Mo1 Se1 Te1 in R3m, strained +6.75% in shear between [1-100] and [11-20]
functional: PET-OMat-S+D3(BJ) (machine-learned potential)
lowest Γ-point phonon frequency excluding acoustic modes (imaginary reported as negative): 136.3 1/cm

wurtzite GaSb in P63mc
functional: PBE
volume per atom: 30.0 Å³/atom

YOI in P4/nmm, on the lattice of BiOI
functional: optB88-vdW
m_h* (harmonic average over directions): 0.756 m_e

Li2 Nb1 O6 Ta1 in R3, uniaxially strained by +0.8% along [0001]
functional: PET-OMat-S+D3(BJ) (machine-learned potential)
strain energy per atom: 0.438 meV/atom
σ_uniaxial (tensile > 0): 1.611 GPa

Co1 Rh1 in Fd-3m
functional: LDA
density: 11.29 g/cm^3
⟨d_NN⟩: 2.562 Å
lattice parameter a: 7.248 Å

H2 Mo1 O6 Si1 in R-3
functional: SevenNet-l3i5 (machine-learned potential)
lowest Γ-point phonon frequency excluding acoustic modes (imaginary reported as negative): -1623 1/cm

anti-Ruddlesden-Popper Sr4Sb2O, keeping the Sr4Bi2O lattice
functional: SevenNet-l3i5 (machine-learned potential)
remark: without LO-TO splitting
highest optical phonon frequency at Γ: 272 1/cm

Ge2P2Te, sheet, +1.2% biaxial strain in its plane
functional: MACE-MPA-0 (machine-learned potential)
strain energy per atom: 3.763 meV/atom
avg. in-plane σ_2D (tension > 0): 2.126 N/m

Au1 Ge1 Li2 in F-43m, uniaxially strained by +1.6% along [001]
functional: PET-OMAD-S (machine-learned potential)
strain energy per atom: 0.300 meV/atom
σ_uniaxial (tensile > 0): 0.392 GPa

C1 Ge1 Si1 Sn1 in P3m1, pressurized to 4 GPa
functional: PBE
calculated electronic band gap: 0.00 eV

MoSi2-type OsAl2, (001)-plane biaxial strain: +0.8%
functional: r²SCAN
remark: without LO-TO splitting
highest optical phonon frequency at Γ: 471 1/cm

Al1 As6 Ga3 In2 in Cm
functional: GLLB-SC
calculated lowest direct band-gap energy E_dir: 0.583 eV

spinel Y2CdS4 in Fd-3m, at 1 GPa
functional: PBEsol
lowest Γ-point phonon frequency excluding acoustic modes (imaginary reported as negative): 50.23 1/cm
extraordinary minus ordinary refractive index: 0.000

Bi1 In1 S3 in R3c
functional: PBEsol
remark: without LO-TO splitting
highest optical phonon frequency at Γ: 302 1/cm

β-Ge3N4 in P63/m
functional: PBEsol
lowest Γ-point phonon frequency excluding acoustic modes (imaginary reported as negative): 104.9 1/cm
mean clamped-ion dielectric constant: 5.185
mean long-wavelength refractive index: 2.277
extraordinary minus ordinary refractive index: 0.024
experiment: Ge3N4 (Fd-3m): refractive index 2.4 (Brillouin scattering combined with laser ultrasonics)

Ni1 Pd4 Si8 Ti3 in Pm, uniaxially strained by -0.5% along [100]
functional: PBE
density of electronic states g(E) within roughly 0.4 eV on either side of the Fermi level: 0.434 states/eV per atom
strain energy per atom: 0.177 meV/atom
σ_uniaxial (tensile > 0): -0.690 GPa

Ir3 Pd1 in Pm-3m
functional: PET-OMat-S (machine-learned potential)
Hill shear modulus: 125.9 GPa
Young's modulus (Voigt–Reuss–Hill average): 329.3 GPa
elastic tensor component C11: 410.7 GPa
elastic tensor component C12: 224.2 GPa
elastic tensor component C44: 153.8 GPa
Poisson's ratio ν_H in the Hill approximation: 0.308

As1 Cl1 Mn2 in P4mm, (001)-plane biaxial strain: +2.4%
functional: PBEsol+SOC
magnetic moment per atom: 0.00 μB/atom

δ-TiH2 in Fm-3m
functional: PBE
remark: doubtful: the cell is unstable against strain in DFT
elastic tensor component C11: 119.6 GPa
elastic tensor component C12: 151.1 GPa
elastic tensor component C44: -15.93 GPa

Ge1 Hf1 O6 Pb1 in P2
functional: PBE
volume per atom: 22.1 Å³/atom

F3 Hf2 N3 Pb2 in Pmmm
functional: AM05
volume per atom: 14.5 Å³/atom

ordered W0.75Mo0.25O3 in P4
functional: PBE0@PBE
calculated electronic band gap: 3.03 eV

Ca1 Hg1 O1 S1 in P6_3mc, (0001)-plane biaxial strain: +1.6%
functional: PBEsol
lowest Γ-point phonon frequency excluding acoustic modes (imaginary reported as negative): 22.62 1/cm

rock-salt NbC in Fm-3m
functional: PBE
remark: without LO-TO splitting
highest optical phonon frequency at Γ: 518 1/cm
experiment: zone-centre TO phonon 17 THz (zone-centre optical mode, TO and LO not distinguished)